Computed values

rhombohedral ordered In1.5Al0.5Se3 (space group R3) | SevenNet-0 (machine-learned potential) | frequency of the lowest Γ-point optical mode (negative values denote imaginary frequencies): 15.70 cm-1
tetragonal Al5Ru (space group P4/mmm) | r2SCAN+rVV10 | atomic volume: 15 Å³/atom
hexagonal Hf2S (dihafnium sulfide) (space group P6_3/mmc) | HSEsol | computed energy gap: 0.0 eV
tetragonal AlCu5Hf (space group P4/mmm) | rSCAN (remark: doubtful: it includes the strain energy of another functional's geometry) | E_f: 0.1 eV atom⁻¹
hexagonal Rb3CO3F (space group P6_3/m) | SevenNet-0 (machine-learned potential) | E_f: -2.0 eV atom⁻¹
luzonite-type InGa3P4 (space group P-43m) | GFN1-xTB (tight binding) | frequency of the lowest Γ-point optical mode (negative values denote imaginary frequencies): 75.66 cm-1
tetragonal NiMoNb2 (space group P4/mmm) | M06-SX | computed energy gap: 0.0 eV
rhombohedral ordered AlAs0.4P0.6 (space group R3m) | evGW@r2SCAN | computed energy gap: 2.3 eV
monoclinic ordered In0.5Ga0.5VO4 (space group C2/m) | AM05 (remark: doubtful: it includes the strain energy of another functional's geometry) | mixing enthalpy with respect to Cmcm InVO4 and Cmcm GaVO4: -1.246 meV atom⁻¹
Hg6S2Te3Se (space group Cm), on the lattice of Cd6S2Te3Se | DFT-PBEsol (remark: without LO-TO splitting) | ω_max(Γ): 249 cm-1
monoclinic ordered Si1.5Ge0.5C3 (space group Cm), biaxial ε∥ = +0.75%, (100) plane | DFT-PBEsol | computed energy gap: 0.5 eV
tetragonal Os2GdSi2 (space group I4/mmm) | DFT-PBEsol | atomic volume: 17 Å³/atom
BaO2 (space group Immm) | DFT-PBEsol (remark: without LO-TO splitting) | ω_max(Γ): 880 cm-1; vs lab value: BaO2 (I4/mmm): highest zone-centre phonon 843 cm⁻¹ (powder, Raman)
monoclinic ordered Cd0.5Zn0.5Al1.5In0.5O4 (space group Cm) | optPBE-vdW (remark: doubtful) | directionally averaged hole effective mass (harmonic mean): 1.569 m₀
MgCd2Hg2Se5 (space group I-4m2), -2.4% uniaxial strain along [110] | DFT-PBEsol | total energy per atom referenced to zero strain: 1.165 meV atom⁻¹ | uniaxial stress (+ tensile, − compressive): -0.529 GPa
trigonal NbSnAsO6 (space group P312) | HISS | computed energy gap: 2.9 eV
tetragonal Hf3Ba4O10 (space group I4/mmm), at 2 gigapascals | DFT-PBEsol (remark: without LO-TO splitting) | ω_max(Γ): 723 cm-1
ThCr2Si2-type Ir2GdSi2, biaxial ε∥ = +1%, (001) plane | PET-OMat-S (machine-learned potential) | maximum phonon frequency at Γ (simulation cell): 447.6 cm-1 | total energy per atom referenced to zero strain: 3.660 meV atom⁻¹ | average in-plane stress (tensile positive): 3.325 GPa
monoclinic HgBeS2 (space group Cm), biaxial ε∥ = -0.75%, (001) plane | DFT-PBEsol (remark: without LO-TO splitting) | ω_max(Γ): 562 cm-1
monoclinic InNaRb2Br4 (space group P2/m) | DFT-r2SCAN | ε(0): 10
monoclinic SnCaBa2Te4 (space group P2/m) | SevenNet-l3i5 (machine-learned potential) | compression modulus: 30 GPa
trigonal AlIn2NAs2 (space group P3m1) | MS0 | DOS within ~0.2 eV of EF: 0.089 states/eV per atom
rhombohedral Cu5Ge (space group R32) | DFT-PBEsol | frequency of the lowest Γ-point optical mode (negative values denote imaginary frequencies): 108.4 cm-1
orthorhombic MoW2TaP4 (space group Amm2) | OFR2 | DOS within ~0.2 eV of EF: 0.379 states/eV per atom